First-principles data

In the lab, unstrained AlN (P63mc) shows a volume of 10.43 Å³/atom (diffraction). According to PBE+D3(BJ), aluminium nitride (AlN) (+1.5% biaxial strain in the (0001) plane) has a volume of 11 Å³ per atom. At the PBE level, In1 N4 Sc2 Y1 in Cccm, no. 66 shows a volume of 13 Å³ per atom. According to r2SCAN, La3 Pt2 in R-3, no. 148 has a volume of 28 Å³ per atom. At the r2SCAN level, Bi1 Mn2 O6 Sr1 in I4mm, no. 107 (-1.2% uniaxial strain along [100]) shows a volume of 12 Å³ per atom. According to PET-OMAD-S (machine-learned potential), C5 Si3 W2 in R3m, no. 160 (-1% uniaxial strain along [0001]) has a volume of 11 Å³ per atom. Experiment gives Ba3PbO (Pm-3m) a volume of 32.54 Å³/atom (diffraction). According to MACE-MPA-0 (machine-learned potential), inverse perovskite Ba3PbO has a volume of 34 Å³ per atom. Measurements on Li3As (P63/mmc) find a volume of 16.27 Å³/atom (diffraction). At the PET-OMAD-S (machine-learned potential) level, Li3As in Fm-3m shows a volume of 14 Å³ per atom. At the PBEsol+D3(BJ) level, Br6 Cs1 Na1 Pb2 in P4/mmm, no. 123 (at 1 GPa) shows a volume of 37 Å³ per atom. Measurements on Mg (P63/mmc) find a volume of 23.24 Å³/atom (diffraction). According to rev-vdW-DF2, bcc magnesium metal has a volume of 24 Å³ per atom. According to PET-OMAD-S (machine-learned potential), C5 Nb4 Ta1 in C2/m, no. 12 (+3% uniaxial strain along [010]) has a volume of 11 Å³ per atom. According to PBEsol, Bi1 Ge1 In1 Te4 in I-4m2, no. 119 has a volume of 31 Å³ per atom. According to PBEsol, Al1 Cr4 Cu1 S8 in F-43m, no. 216 (at 8 GPa) has a volume of 16 Å³ per atom.